First-principles data

ordered Mg0.2Zn0.8Te (Cm) by PBEsol => computed largest gap near EF 1.266 eV, computed ε(lowest unoccupied) − ε(highest occupied) 1.266 eV
LiSr4Mg (I422), Zn at the Li position, 1 in 4 by PBEsol => unit-cell parameter a 8.487 angstrom, length of lattice vector c 6.993 angstrom, average nearest-neighbor distance at the 10-coordinate dopant site 3.516 angstrom, ΔV_atom/V_atom -1.544 %
KYS2 (R-3m) by GLLB-SC => computed bandgap energy 4.6 eV [expt.: KYS2 (R-3m): band gap 4.01 eV (doped, band edge in photoluminescence excitation)]
alpha-CuV2O6 (P-1), (100) surface, 13.3 Å film by vdW-DF-C09 (remark: doubtful: it includes the strain energy of another functional's geometry) => surface energy γ 0.9 J/m^2
Hf2NbCN2 (P3m1) by r2SCAN => density of states within about 0.4 eV of the Fermi energy 0.278 states/eV per atom
Si3C (P3m1), neutral Si vacancy (site 8 of 9), 36-atom cell by PBE => largest atomic shift in the host crystal 0.503 angstrom
In2TeSe (P63mc) by r2SCAN+D3(BJ) => heat of formation -0.5 eV atom⁻¹
HfPtBi (I4mm), neutral Hf-on-Bi antisite, 27-atom cell, from the pure elements by PBE => formation energy -0.4 eV
HfNi4As2, (001)-oriented slab, about 8 Å thick (on the ordered crystal's own axes), with Fe for the outermost Ni by r2SCAN+rVV10 => density of states within about 0.2 eV of the Fermi energy 0.700 states/eV per atom, near-EF spin polarization -57.94 %, highest spin moment of any atom 2.955 Bohr magnetons
ordered PbSe0.75S0.25 (Pm-3m) by rVV10+SOC (remark: doubtful: the result may have an error that comes from the set-up or the analysis) => computed bandgap energy 0.0 eV
wurtzite magnesium telluride (P63mc), (11-20) facet, 6.8 Å film by LDA => ionisation energy 6.1 eV
Pd (Fm-3m), (111) surface, 11.4 Å film by rSCAN (remark: doubtful: it includes the strain energy of another functional's geometry) => surface energy γ 1.5 J/m^2 [expt.: Pd (fcc, Fm-3m): mean surface energy 2.1 J/m²]